Relaxed structures from a DFT study of interstitial W in Ga2O3 (C2/m)

They can include metastable forms and reference structures, such as a clean host or a free molecule. Learned potentials proposed many of the starting structures, and made any amorphous part.

A periodic cell (Ga32O48W, charge +4), relaxed in DD-RSH-CAM with forces of up to 0.21 eV/Å left:
81
Lattice="7.5168 1.5199 -5.6385 -6.1282 7.5993 -0.0024 4.7396 7.5993 5.6432" pbc="T T T"
O 3.463 6.096 -5.251
Ga 5.632 3.052 -4.951
Ga 5.283 6.165 -4.589
O 7.299 3.034 -4.236
O 1.06 7.608 -4.23
Ga 2.052 6.048 -4
Ga 2.099 9.071 -4.012
Ga 3.548 3.084 -3.45
O 4.87 1.703 -3.44
O 4.858 4.469 -3.417
O 5.018 7.654 -3.401
O 2.505 6.083 -2.224
O 8.693 7.538 -2.239
O 2.626 9.282 -2.215
Ga 3.963 10.642 -2.173
O 2.617 12.001 -2.192
O 2.475 3.069 -2.084
Ga 5.393 4.668 -1.628
Ga -0.673 6.127 -1.643
Ga 5.484 7.686 -1.63
Ga -0.721 9.112 -1.65
Ga 5.481 13.621 -1.627
O 0.286 4.606 -1.363
O 6.454 6.115 -1.405
O 0.335 7.661 -1.421
O 0.166 10.69 -1.41
O 6.534 9.17 -1.261
O 6.537 12.135 -1.262
Ga 8.45 9.058 -1.167
Ga 2.167 1.517 -0.98
Ga 2.16 4.614 -0.985
Ga 8.338 6.123 -0.999
Ga 2.23 7.573 -1.038
Ga 1.839 10.665 -0.737
O -2.027 6.117 -0.363
O 4.064 7.665 -0.396
O -2.045 9.127 -0.379
O 10.277 9.099 -0.394
O 4.073 13.663 -0.368
O 4.074 4.613 -0.345
O 4.121 10.664 -0.343
W 6.153 10.66 0.007
O 2.041 3.075 0.401
O 2.036 6.095 0.372
O -4.08 7.6 0.363
O 8.201 7.629 0.372
O 1.977 9.143 0.378
O 8.204 10.662 0.355
O 1.984 12.202 0.377
Ga -2.158 7.596 0.999
Ga -2.165 10.68 0.996
Ga 3.921 15.179 1.01
Ga 3.919 6.064 1.078
Ga 3.835 9.072 1.107
Ga 3.838 12.237 1.141
O 5.823 6.162 1.344
O 5.767 9.186 1.272
O -0.254 10.677 1.336
O 5.772 12.146 1.273
O -0.345 4.541 1.423
O -0.278 7.597 1.372
Ga 0.695 3.077 1.647
Ga 0.672 6.068 1.64
Ga 6.799 7.691 1.643
Ga 0.624 9.128 1.733
Ga 0.619 12.245 1.696
O -2.468 9.136 2.106
O 3.666 4.53 2.236
O 3.576 7.575 2.212
O 3.549 10.658 2.175
O 3.583 13.75 2.234
O 1.185 12.24 3.417
O 1.084 15.267 3.423
O 1.215 9.133 3.454
Ga 4.138 7.557 3.934
Ga 4.139 10.673 3.893
O 5.002 9.123 4.311
O -1.076 13.638 4.3
Ga 0.945 10.734 4.495
Ga 0.824 13.726 4.588
O 2.767 10.666 5.237
